BiGaO3 (space group P63/mmc) by r2SCAN => E_form -1.54 eV per atom
HgMgSe2 (space group I-42d), light: 638, lifetime: 1, gap: HSE06, bands: semilocal by HSE06, with r2SCAN's spin-orbit correction => calculated cell absorber E_g 1.60 eV
NdZr3Ta2 (space group C2/m) by r2SCAN => E_form 0.07 eV per atom
CoNi3 (space group Pmma), transition: Curie by r2SCAN linear response => mean-field Curie temperature from linear-response theory 1751 K, linear-response Curie–Weiss temperature Θ_CW 1751 K, magnon band width W_mag (linear-response method) 348 meV
Fe8H6O15 (space group C2) by HSE06+D3 => largest site-resolved magnetic moment 4.00 μ_B, saturation magnetic polarisation J_s 0.00 T, FM stabilisation energy against the most favourable competing order -182 meV per magnetic atom
Bi2CsCuS4 (space group Cmc21) by r2SCANh => E_form -0.66 eV per atom
BaBiNbO6Pd (space group R3) by HSE06 => E_form -1.89 eV per atom
O4Sr5 (space group P4/nmm) by r2SCAN => theoretical density 4.50 g/cm3, energy relative to competing phases 28 meV atom⁻¹, E_coh 4.88 eV per atom, DOS(E_F) 0.04 per eV per atom
AuGeY (space group P63mc) by r2SCAN => exothermicity of the N2 uptake reaction 2.60 eV per molecule, N2 mass uptake (step 1) 2.0 %
AlVO4 (aluminium vanadate) (space group F-43m) by HSE06 => net spin moment 0.00 μB/atom
N2NiSr2 (space group I4/mmm) by r2SCAN+rVV10 (remark: the magnetic order is undecided) => net spin moment 0.00 μB/atom
Ca2PbTe3 (space group P4/nmm) by r2SCAN+rVV10 => theoretical density 5.65 g/cm3, energy relative to competing phases 9 meV atom⁻¹, E_coh 3.95 eV per atom
ZrO2 (zirconium dioxide) (space group Pbcn) by r2SCAN+U => V/N 12.4 Å^3/atom; vs lab value: ZrO2 (P21/c): volume 11.73 Å³/atom (298 K, diffraction)
SrO2 (space group Immm) by r2SCAN => net spin moment 0.00 μB/atom
AgFeS2 (silver iron sulfide) (space group Pna21) by r2SCAN => largest site-resolved magnetic moment 3.39 μ_B, saturation magnetic polarisation J_s 0.00 T, FM stabilisation energy against the most favourable competing order -505 meV per magnetic atom
BaCa2P2 (space group P-3m1) by r2SCAN+rVV10 => net spin moment 0.00 μB/atom
ZrTa2C2 (space group Cm), no spin by r2SCAN => V/N 13.7 Å^3/atom
As2Cu2MnO8Zn (space group C2/m) by HSE06 => net spin moment 0.00 μB/atom
AlAs4CuSn2 (space group I-4) by r2SCAN => calculated direct gap E_g^dir 0.17 eV
CrCuO4Ti (space group P63) by r2SCAN+U => E_form -2.32 eV per atom
CsSmSe2 (space group R-3m) by HSE06 (remark: 4f levels left out) => calculated band gap 2.55 eV
La12V6Sn (space group R-3) by r2SCAN => V/N 30.3 Å^3/atom
RhMo3O12 (space group P1) by r2SCAN+U => V/N 12.9 Å^3/atom
HMnPd4 (space group P4/mmm) by r2SCAN (remark: the magnetic order is undecided) => largest site-resolved magnetic moment 4.30 μ_B, saturation magnetic polarisation J_s 0.00 T, magnitude of the spin polarisation of the Fermi-level density of states 0.00 %, FM stabilisation energy against the most favourable competing order -1 meV per magnetic atom
Mn2Al5 (space group P63/mmc), (21-32) surface by r2SCAN => surface energy γ 1.56 J m-2
O4Ti3 (space group P42/mnm) by r2SCAN+U => bulk modulus B 159 GPa
MnO5V4 (space group C2/m) by HSE06 => calculated band gap 2.66 eV
NaO6V3 (space group P21/c) by r2SCAN => bulk modulus B 159 GPa
In3N4Y (space group Pnma) by r2SCAN => net spin moment 0.00 μB/atom
O7Sc2Ti2 (space group C2/m) by HSE06 => net spin moment 0.00 μB/atom
Mg3PSb (space group P21/m) by r2SCAN+rVV10 => E_form -0.60 eV per atom
Mn2P (dimanganese phosphide) (space group Fm-3m), (331) face by r2SCAN => surface energy γ 1.32 J m-2